C3Br5AuClN in P21/m | rVV10 (remark: without LO-TO splitting) | top zone-centre optical mode 2141 1/cm
COS in R3m, at 0.5 GPa | DFT-LDA (remark: without LO-TO splitting) | top zone-centre optical mode 2032 1/cm; vs experimental value: COS (R3m): highest zone-centre phonon = 2004 cm⁻¹ (film, 65 K, infrared transmission at normal incidence)